DFT results

Formula	Symmetry	System	expt.	Functional	Remark	Result
C9H9ClN2O2	P-1	+1.6% biaxial strain in the (001) plane	unstrained C9H9ClN2O2 (P-1): volume 10.20 Å³/atom (298 K, diffraction)	r2SCAN+D3(BJ)	-	atomic volume 9.8 Å3/atom
Ca2PtAu	Amm2	+1.2% uniaxial strain along [100]	-	WC	-	density of electronic states g(E) within roughly 0.2 eV on either side of the Fermi level 0.351 states/eV per atom; mean magnitude of the group velocity on the Fermi surface 6.775 10⁵ m/s
intermetallic Pt$_{10}$InPb	Pmmm	-	-	DFT (LDA)	-	density of electronic states g(E) within roughly 0.4 eV on either side of the Fermi level 0.875 states/eV per atom
Bi$_2$In$_5$P$_2$Sb	C2	-	-	DFT-PBEsol	-	E$_{form}$ -0.04 eV atom⁻¹
intermetallic CoAg$_5$	P4/mmm	-	-	DFT-PBEsol	doubtful	magnetocrystalline anisotropy energy (MAE, easy axis positive) 0.025 meV/atom; uniaxial magnetocrystalline anisotropy constant K$_u$ (positive for easy axis) 0.259 MJ/m³
Co3Sn2	P4/mmm	-	-	optPBE-vdW	-	largest atomic spin magnetic moment 1.697 μ_B
B1 plutonium antimonide	-	ε$_{biax}$ = +2.25% in the (001) plane	unstrained PuSb (NaCl type, Fm-3m): ordered moment 0.75 μB (for Pu, ferromagnetic phase)	mBEEF	-	density of electronic states g(E) within roughly 0.2 eV on either side of the Fermi level 3.300 states/eV per atom; mean magnitude of the group velocity on the Fermi surface 0.804 10⁵ m/s; DOS spin polarization near E$_F$ 95.70 %; largest atomic spin magnetic moment 5.212 μ_B; E(ε) − E(0) 13.24 meV/atom; direction-averaged in-plane stress σ$_{ip}$ (positive for tension) 2.936 GPa
YCr2AlO6	R3	-	-	TASK	-	magnetic moment per atom 0.60 μB/atom
intermetallic FePtPdNi	Pmm2	-	-	EAM (force field)	-	lowest Γ-point phonon frequency excluding acoustic modes (imaginary reported as negative) 69.64 1/cm
ordered W$_{0.5}$Mo$_{0.5}$S$_{1.5}$Se$_{0.5}$	-	freestanding sheet, uniaxially strained in-plane by +2%, normal to a shortest lattice vector, remaining dimensions unchanged	-	DFT-r2SCAN	-	lowest Γ-point phonon frequency excluding acoustic modes (imaginary reported as negative) 123.9 1/cm
intermetallic Sc$_2$HfZr$_2$Co$_2$	P1	under uniaxial strain of +1% in the [100] direction	-	DFT-r2SCAN	doubtful: the average over energy may be far from the value at the Fermi level itself, and can even change the other way	density of electronic states g(E) within roughly 0.4 eV on either side of the Fermi level 1.073 states/eV per atom
HfNi6Sb	P4/mmm	-	-	DFT-PBEsol	-	atomic volume 12.4 Å3/atom
AlB$_2$NSb$_2$	P3m1	-	-	rMS-RPBEl	-	E$_{form}$ 0.09 eV atom⁻¹
cobalt metagermanate	Cmcm	at the lattice parameters of MnGeO$_3$	-	PBEsol+DMFT	-	maximum long-time d-shell magnetic moment in the paramagnetic phase 2.914 μ_B; instantaneous d-shell moment (maximum over sites) 2.930 μ_B
W6Mo3Cr3C7N5	P1	+1% biaxial strain in the (001) plane	-	DFT-r2SCAN	-	atomic volume 9.9 Å3/atom
intermetallic VRe$_8$	I4/mmm	-	-	PET-OMAD-S (machine-learned potential)	-	atomic volume 14.5 Å3/atom
InGa4AlN6	P3	-1.5% uniaxial strain along [0001], other dimensions held	-	r2SCAN+D3(BJ)	-	E(ε) − E(0) 3.258 meV/atom; σ$_{uniaxial}$ (tensile > 0) -5.671 GPa
O$_7$PbSi$_2$Zr	C2	-	-	DFT-PBEsol	-	atomic volume 13.0 Å3/atom
Ag3BiSe4	P-43m	-	-	SG4	-	atomic volume 27.3 Å3/atom
Sc4CSb2	I4/mmm	-	-	HSEsol	-	density of electronic states g(E) within roughly 0.2 eV on either side of the Fermi level 0.712 states/eV per atom
intermetallic Ta$_4$Zr	I4/m	-	-	EAM (force field)	-	lowest Γ-point phonon frequency excluding acoustic modes (imaginary reported as negative) 96.99 1/cm
Al$_2$PbZrO$_6$ (aluminum lead zirconium oxide)	R3	R3 ordered phase, 54% dissimilar pairs	-	DFT-r2SCAN	-	E$_{form}$ -2.89 eV atom⁻¹
ordered Ge$_{0.5}$Sn$_{0.5}$TaC	I$\bar{4}$m2	-	-	DFT-r2SCAN	-	density of electronic states g(E) within roughly 0.2 eV on either side of the Fermi level 0.776 states/eV per atom
alpha-Al$_4$C$_4$Si	-	ε$_{biax}$ = -1% in the (0001) plane	unstrained Al4C4Si (hexagonal wurtzite-type Al4C4Si, P63mc): band gap 2.5 eV (phase modulated spectroscopic ellipsometry)	DFT-HSE06	-	computed bandgap 1.93 eV